First-principles data

Formula & Space group & Method & Result & experiment \\
\hline
rhombohedral AgAlGa$_{2}$ & #160 & r2SCAN meta-GGA & width of hyperbolic range 0.00 eV; mean interband ε2 from 800 to 2500 nm 79 & - \\
cubic Cr$_{4}$CuGaS$_{8}$ & #216 & r2SCAN meta-GGA & largest spin moment within a sphere 2.73 μB; best other order less best altermagnet -23 meV per magnetic atom & ordered moment 2.47 μB (for Cr, 2 K, powder neutron diffraction) \\
orthorhombic Cl$_{5}$NaSnTl$_{2}$ & #36 & r2SCAN+rVV10 & mean Bader charge (Na) 0.89 e; mean Bader charge (Tl) 0.75 e; mean Bader charge (Sn) 1.30 e; mean Bader charge (Cl) -0.74 e & - \\
orthorhombic Mg$_{5}$Rh$_{2}$Y & #71 & r2SCAN meta-GGA & interband ε2 (3 eV) 11; interband ε2 (5 eV) 3.7 & - \\
Y3Ni2Ga9 & Immm & r2SCAN meta-GGA & field gradient Vzz (Ni) 1.03 ×10²¹ V/m²; field gradient's asymmetry (Ni) 0.78; quadrupole coupling size (Ni) 4.02 MHz; highest NQR line (Ni) 2.20 MHz & - \\
rhombohedral CrGaSe$_{8}$V$_{3}$ & #160 & r2SCAN meta-GGA & bulk modulus 61 GPa & - \\
β-Bi$_{2}$O$_{11}$Ti$_{4}$ & - & r2SCAN meta-GGA & electrons per atom (filled shells, O 2p) 4.9; band centre from the valence band top (filled shells, O 2p) -2.58 eV & - \\
Rh2IrZn9 & P-1 & r2SCAN meta-GGA & volume 13.7 Å³ per atom & - \\